Simulation summary

formula & space group & case & method & remark & result \\
\hline
Cu₁₁Au₇Si₂ & No. 1 & - & DFT (r2SCAN) & - & mass per unit volume 12.82 g/cm3; decomposition energy (negative if stable) 39 meV per atom; cohesive energy 3.83 eV atom⁻¹; electronic DOS g(EF) 0.31 per eV per atom \\
CaTi₂O₄ & No. 63 & (1 3 0) slab, on: cation & r²SCAN+U & - & adsorption energy for CO bound to a cationic metal or metalloid centre -0.72 eV; adsorption energy for H₂O bound to a cationic metal or metalloid centre -0.82 eV; E_ads(CO) − E_ads(H₂O) on a metal or metalloid ion 0.10 eV \\
KPtGa2 & P21/c & (100) surface & r²SCAN+rVV10 & - & work function Φ 2.64 eV \\
CaPd₉Hg₂ & No. 69 & H in an interstitial position (Hᵢ) & DFT (r2SCAN) & - & Eb of one added H atom 0.39 eV; relaxation volume of one H interstitial 3.7 Å³; ΔM_tot of the cell on adding one H atom 0.00 Bohr magnetons \\
MgNi₂₈In₈Ga₃N₈ & No. 6 & - & revTPSS & - & magnetic moment per atom 0.00 Bohr magnetons per atom \\
NaCaSiTe3 & C2/m & (001) surface & DFT (r2SCAN) & may be polar & surface formation energy 0.63 J/m² \\
Mn5GeB2 & I4/mcm & (102) surface & DFT (r2SCAN) & - & surface formation energy 1.95 J/m² \\
Li₂TlCa₄InO₈ & No. 107 & gap: HSE06, wavelength: 589, thickness: 500 & an independent-particle absorption spectrum (r²SCAN+rVV10, shifted to HSE06's gap) & - & theoretical optical absorption edge minus bandgap 0.53 eV; n at 589 nm 2.28; birefringence Δn at 589 nm 0.153 \\
Mg₂HfO₄ & No. 91 & - & a hybrid's calculation of manganese's light (HSE06 ΔSCF on r²SCAN+U's structure, scaled to measurement) & - & photon energy of Mn(II) emission 2.42 eV \\
Fe13Si3 & Pm-3m & interstitial H & DFT (r2SCAN) & in a cell of 16 atoms & Eb of one added H atom -0.42 eV; relaxation volume of one H interstitial 3.0 Å³ \\
KAgS & No. 129 & - & hybrid DFT (HSE06) & - & theoretical band-gap energy 1.75 eV \\
La₁₅RuO₁₆Se₄S₈ & No. 25 & - & DFT (r2SCAN) & - & mass per unit volume 5.57 g/cm3; decomposition energy (negative if stable) 94 meV per atom; cohesive energy 6.24 eV atom⁻¹ \\
Zn₅In₂Sn₅N₁₂ & No. 7 & - & r²SCAN+rVV10 & - & volume per atom 13.7 Å³/atom \\
Te₃S₂O₁₅ & No. 15 & - & hybrid DFT (HSE06) & - & theoretical smallest direct band-gap energy Eg,dir 2.08 eV \\
Y₄Mg₃Si₂ & No. 38 & (1 1 3) slab & DFT (r2SCAN) & - & surface formation energy 1.00 J/m² \\
Sr₂CaAl₂As₂P₂ & No. 15 & - & derived from a search for surface states (r²SCAN) & may differ on a face or cut of like energy & semilocal Eg(surface)/Eg(bulk) 100 % \\
Mo₂AlC MAX phase & No. 194 & dilute limit of Cu doping & DFT (r2SCAN) & - & enthalpy of solution of Cu 0.31 eV; solution energy of Cu referenced to its chemical potential at saturation 0.59 eV; Cu solute misfit volume ΔV -2.7 Å³; solution enthalpy difference (at saturation minus from the element) 0.28 eV \\
Li7TaO6 & R3 & - & DFT (r2SCAN) & - & mass per unit volume 4.21 g/cm3; decomposition energy (negative if stable) 36 meV per atom; cohesive energy 4.94 eV atom⁻¹ \\
LaW₂AsO₉ & No. 15 & - & hybrid DFT (HSE06) & - & theoretical band-gap energy 5.09 eV \\
zinc blende boron monophosphide & No. 216 & - & the study of doping limits (r²SCAN, against HSE06's band edges) & - & p-type Fermi-level pinning energy above the valence-band maximum -0.94 eV; n-type Fermi-level pinning position below the conduction band edge -1.01 eV; max(n-type doping limit below CBM, p-type doping limit above VBM) -0.94 eV \\
CsCu₂TaS₄ & No. 40 & - & r²SCAN+rVV10 & - & mass per unit volume 4.79 g/cm3; decomposition energy (negative if stable) -25 meV per atom; cohesive energy 4.75 eV atom⁻¹ \\
CsNi₂SiO₃(AsO₄) & No. 148 & - & r²SCAN+U+rVV10 & - & shear modulus G 44 GPa; elastic modulus (E) 111 GPa \\
Mn₂Ga₂Se₅ & No. 164 & - & r²SCAN+rVV10 & - & interlayer sliding barrier 1.47 meV/Å^2 \\
TlBaBiTeO6 & F-43m & - & r²SCAN+rVV10 & - & E_f -1.68 eV atom⁻¹ \\